DFT results

rigid-ion Morse (force field) run on barium titanate [Amm2], under biaxial strain of -1.5% in the (010) plane (remark: doubtful) finished: cell volume per atom = 12.6 Å³/atom [lab value: unstrained BaTiO3 (Amm2): volume = 12.87 Å³/atom (diffraction)]
PET-OMat-S (machine-learned potential) run on ordered Hf0.5Ti0.5O2 [Pc], under biaxial strain of -0.5% in the (010) plane finished: cell volume per atom = 10.9 Å³/atom